Computed values

[hybrid DFT (HSE06)] ZrFe3B2 [P6/mmm]: computed Eg = 0.00 eV
[hybrid DFT (HSE06)] MgBe2Te3 [Cc]: computed Eg = 2.75 eV
[HSE12s] Zr2Ga [P63/mmc], (10-10) surface, 12.5 Å film: computed Eg = 0.00 eV [experimental value: bulk Zr2Ga (C16, I4/mcm): band gap 0 eV (a metal, no gap)]
[hybrid DFT (HSE06)] CaScTaIr2, (100) thin film, around 9 angstroms thick, outermost iridium swapped out for copper: computed Eg = 0.00 eV
[DFT (r2SCAN)] Cu2SiSeTe2 [Cmc21, No. 36]: computed Eg = 0.49 eV
[r2SCAN+D4] CuBiS2 [R-3m, No. 166]: computed Eg = 0.99 eV [experimental value: CuBiS2 (Pnma): band gap 1.65 eV (approximate value)]
[hybrid DFT (HSE06)] molybdenum phosphide [Pnma, No. 62]: computed Eg = 0.00 eV [experimental value: MoP (P-6m2): band gap 0 eV (a metal, no gap)]
[hybrid DFT (HSE06)] NiCu4Al5 (1 1 0) [P4/mmm, No. 123], 8.3 Å thick film: computed Eg = 0.00 eV
[DFT (r2SCAN)] SnGeTe2 [Fdd2], (100) surface, 15.1 Å film: computed Eg = 0.36 eV
[hybrid DFT (HSE06)] Rb2RhCo2S4 [Fmmm, No. 69]: computed Eg = 1.55 eV
[DFT (LDA)] Sc2SbAsS6 [Pm, No. 6]: computed Eg = 0.50 eV
[sX-LDA] PbCdSnS3 [P3m1, No. 156]: computed Eg = 0.63 eV